Calculated properties

A 2D form of molybdenum disulfide (2L, θ = 180°, S atop Mo) was studied in optB86b-vdW, where its VBM depth below vacuum equals 5.59 eV.
Within PBEsol0, tetragonal silver indium selenide is found to have a theoretical E$_{gap}$ of 1.47 eV. Experiment gives it a band gap of 1.24 eV (chalcopyrite).
Pb4 S1 Se2 Te1 (space group P4mm, tetragonal) (superlattice with 1/1 periodicity) was studied in GGA-PBEsol, where its electron band mass equals 0.26 m_e.
ordered ZnS$_{0.5}$Te$_{0.5}$ (space group P-4m2) was studied in GGA-PBE, where its E$_{f}$ equals -0.57 eV per atom.
Within LDA, Sn$_{2}$Ge$_{2}$SSe$_{3}$ (space group Pm) (2:2 superlattice) (remark: doubtful: it includes the strain energy of another functional's geometry) is found to have an E$_{f}$ of -0.32 eV per atom.
Within MACE-MPA-0 (machine-learned potential), M'-type yttrium tantalate is found to have a V/N of 12.7 Å3/atom. As measured, it has a volume of 12.22 Å³/atom (diffraction).
Nb₂SSeTe₂ (space group P3m1) was studied in GGA-PBE, where its theoretical E$_{gap}$ equals 0.00 eV.
Within PBE+D3(BJ), MoTaSe$_{2}$S$_{2}$ (space group P3m1) (4:4 superlattice) is found to have a V/N of 19.2 Å3/atom.
Within HSE, BiRuO$_{3}$ (space group R3c) is found to have a theoretical E$_{gap}$ of 0.00 eV.
YAlSi (space group Cmcm) was studied in LDA, where its DOS near E$_{F}$ (about ±0.4 eV) equals 0.292 states/eV per atom.
ordered Ba$_{0.5}$Sr$_{0.5}$Al$_{4}$ (space group P4/mmm) (1:1 superlattice) was studied in PET-OMAD-S (machine-learned potential), where its E$_{f}$ equals -0.21 eV per atom.
Within r²SCAN, FeB-type titanium monosilicide (remark: doubtful: the average over energy may be far from the value at the Fermi level itself, and can even change the other way) is found to have a DOS near E$_{F}$ (about ±0.4 eV) of 0.352 states/eV per atom.
Within LDA, ordered BeI$_{0.5}$Br$_{1.5}$ (space group Cm) (remark: doubtful: it includes the strain energy of another functional's geometry) is found to have an E$_{f}$ of -1.19 eV per atom.
Within SCAN, Co$_{4}$AgAuZn$_{2}$ (space group P2/m) (1:1 superlattice) is found to have a DOS near E$_{F}$ (about ±0.4 eV) of 0.555 states/eV per atom, a spin polarisation near the Fermi level of -50.41 % and a largest on-site spin moment of 1.880 μB.
Within LDA, CoNiSi$_{2}$Ge$_{2}$ (space group R3m) (4:4 superlattice) is found to have an E$_{f}$ of -0.29 eV per atom.
Within LDA, a sheet of Ge2P2Te is found to have a DOS near E$_{F}$ (about ±0.2 eV) of 0.370 states/eV per atom.